At the r²SCAN+rVV10 level, Ba₈(BrO₃)(O₂)₂Br₁₁ (Cm) shows a V/N of 28.6 A^3/atom.
At the r²SCAN level, K2Pt (I4/mcm) shows a mass per unit volume of 4.77 g/cm3, a cohesive energy of 2.47 eV per atom and a Fermi-level density of states of 0.419 per eV per atom.
According to r²SCAN, α-B2O3 (P3121) has a mass per unit volume of 2.53 g/cm3, a formation energy with respect to competing phases of -1885 meV per atom and a cohesive energy of 6.69 eV per atom. In the lab, B2O3 (P3121) shows a density of 2.56 g/cm³ (B2O3-I (hexagonal)) and a cohesive energy of 6.4718 eV per atom (hexagonal, 0 K).
At the r²SCAN level, LiCaAl₄ (F4̄3m) shows a total solar absorptance of a smooth, flat surface of 30 %, a Q_LSP (−ε′/ε″) at 300 nm of 1.00, a reflectance at 300 nm of 64 %, a luminous transmittance in daylight (10 nm film) of 32 % and a polarised reflectance contrast ΔR at 300 nm of 0 points.
At the r²SCAN+rVV10 level, lithium indium telluride (P3m1) shows a formation energy from the elements of -0.64 eV per atom.
At the r²SCAN+U level, Li₂VO₃ (Fddd) shows a net magnetic moment μ of 0.00 μB per atom.
At the r²SCAN+rVV10 level, K₅CuAs₂ (P6₃/mmc) shows a computed Kane energy at the minimum direct band gap of 0.00 eV.
According to r²SCAN, NaPd₇H₂ (Fm3̄m) has a computed band gap of 0.00 eV.
At the GGA-PBEsol level, HfTiSi (I4/mmm) shows a mass per unit volume of 8.44 g/cm3 and a Fermi-level density of states of 0.90 per eV per atom.
At the HSE level, Ga₃AlN₄ (Pmm2) shows a computed smallest valence-to-conduction band separation at the same k-point of 3.54 eV, a mass per unit volume of 5.45 g/cm3 and a formation energy with respect to competing phases of 15 meV per atom. When Ga3AlN4 (alloy, P63mc) is measured, the band gap is 3.95 eV (film, 106 nm, 300 K, spectroscopic ellipsometry).
According to r²SCAN, CsI₂O₅F (Cm) has an ε∞ (r2SCAN) of 3.14.
According to GGA-PBEsol, SrMo₂N₂ (P3̄m1) has a mass per unit volume of 7.90 g/cm3 and a Fermi-level density of states of 0.32 per eV per atom.